LDA predicts that powellite (calcium molybdate) (-1% (001) biaxial strain) has a volume of 12.1 Å³/atom. As measured, unstrained CaMoO4 (I41/a) has a volume of 12.99 Å³/atom (298 K, diffraction).
PET-OMat-S (machine-learned potential) predicts that InGa5N4As2 [P1] has a volume of 15.8 Å³/atom.